{"compound": "Mo₂Ni₆P₃ (molybdenum nickel phosphide)", "space_group": "No. 59", "method": "DFT (PBE)", "formation energy [eV per atom]": -0.48}
{"compound": "ScGaAlInO6", "space_group": "R3", "method": "GW (G0W0@PBEsol)", "calculated smallest direct gap [eV]": 5.157}
{"compound": "HfO2", "space_group": "P42/nmc", "method": "DFT-LDA", "remark": "doubtful", "birefringence (extraordinary less ordinary index)": -0.095}
{"compound": "T2-MgAl₂C₂", "system": "under biaxial strain of -1.2% in the (0001) plane", "method": "HSE06@PBE", "calculated band gap [eV]": 2.54}
{"compound": "ordered Mg₁.₅Zn₀.₅SiO₄", "space_group": "No. 166", "method": "PBEsol+D3(BJ)", "formation energy [eV per atom]": -2.74}
{"compound": "BiPO4", "space_group": "Cmmm", "expt.": "BiPO4 (P21/m): volume 13.44 Å³/atom (diffraction)", "method": "PET-OMAD-S (machine-learned potential)", "volume [Å³ per atom]": 11.6}
{"compound": "AsGa₂AlN₄", "space_group": "No. 111", "method": "DFT (PBEsol)", "volume [Å³ per atom]": 12.1}
{"compound": "HfTa₅N₆ (hafnium tantalum nitride)", "space_group": "No. 187", "method": "DFT (PBE)", "calculated band gap [eV]": 0.00}
{"compound": "ZrSi", "space_group": "Pm-3m", "method": "rSCAN", "density of states within about 0.4 eV of the Fermi level [states/eV per atom]": 1.213, "energy relative to the Cmmm structure [meV/atom]": 255.2}
{"compound": "ScAlN2", "space_group": "P4/mmm", "system": "+1% uniaxial strain along [100]", "method": "PET-OMat-S (machine-learned potential)", "lowest optical phonon at the zone centre (negative if imaginary) [cm⁻¹]": 133.7}
{"compound": "rock-salt SnSe", "expt.": "SnSe (Pnma): transverse speed of sound 1250 m/s (ultrasonic pulse echo), Debye temperature 142 K (single crystal, 300 K, from elastic constants, from sound velocities along b, ultrasonic pulse-echo); SnSe (α, Pnma): longitudinal speed of sound 2717 m/s", "method": "DFT-LDA", "longitudinal speed of sound in a polycrystal [km/s]": 4.141, "transverse speed of sound in a polycrystal [km/s]": 2.349, "elastic Debye temperature [K]": 262.1}
{"compound": "SrSc2TiO6", "space_group": "R32", "method": "rSCAN", "remark": "doubtful", "hole mass (harmonic mean over directions) [m_e]": 1.664}
{"compound": "intermetallic MnNi₄Co₅", "space_group": "No. 156", "system": "+3% uniaxial deformation along [11̄00], cell otherwise fixed", "method": "MEAM (force field)", "energy relative to the unstrained cell [meV/atom]": 9.176, "uniaxial stress, positive in tension [GPa]": 8.499}
{"compound": "intermetallic RhNiCu", "space_group": "No. 107", "method": "SevenNet-0 (machine-learned potential)", "volume [Å³ per atom]": 12.4}
{"compound": "TiSO₅", "space_group": "No. 62", "system": "shear strain of +1.5% between the [100] and [001] directions", "method": "DFT (PBE)", "remark": "doubtful", "electron effective mass [electron masses]": 1.13}
{"compound": "Pb3Be3S2Se4", "space_group": "P4mm", "method": "r2SCAN meta-GGA", "formation energy [eV per atom]": -0.37}
{"compound": "zinc-blende VN", "space_group": "F-43m", "method": "DFT-LDA", "remark": "doubtful", "energy relative to the rocksalt structure [meV/atom]": 236.9}
{"compound": "dolomite-type SrB₂SnO₆", "system": "under biaxial strain of +1% in the (0001) plane", "method": "DFT (PBE)", "remark": "without LO-TO splitting", "highest zone-center phonon [cm⁻¹]": 1181}
{"compound": "ScBN2", "space_group": "P3m1", "method": "DFT (PBE)", "volume [Å³ per atom]": 10.3}
{"compound": "intermetallic SnBi", "space_group": "No. 119", "method": "PET-OMat-S (machine-learned potential)", "energy relative to the Cmce structure [meV/atom]": -23.79}
{"compound": "MgCdSn2O6", "space_group": "R3", "system": "+1.8% shear strain between [11-20] and [0001]", "method": "DFT (PBE)", "electron effective mass [electron masses]": 0.22}
{"compound": "R-phase BiFeO₃", "system": "under biaxial strain of -3% in the (0001) plane", "expt.": "unstrained BiFeO3 (R3c): ordered moment 3.8 μB (for Fe, approximate)", "method": "RPBE", "remark": "not the ground state", "density of states within about 0.2 eV of the Fermi level [states/eV per atom]": 0.607, "spin polarisation near the Fermi level [%]": -55.30, "largest spin moment on one atom [μB]": 2.939}
{"compound": "intermetallic Ru₂CoNi", "space_group": "No. 187", "method": "DFT (PBEsol)", "resistivity times mean free path, ρλ (mean over directions) [10⁻¹⁶ Ω m²]": 6.001, "resistivity times mean free path, ρλ (in the basal plane) [10⁻¹⁶ Ω m²]": 5.070, "resistivity times mean free path, ρλ (along c) [10⁻¹⁶ Ω m²]": 9.486}
{"compound": "Ga₂AlP₂As", "space_group": "No. 156", "method": "r2SCAN meta-GGA", "hole mass (harmonic mean over directions) [m_e]": 0.211}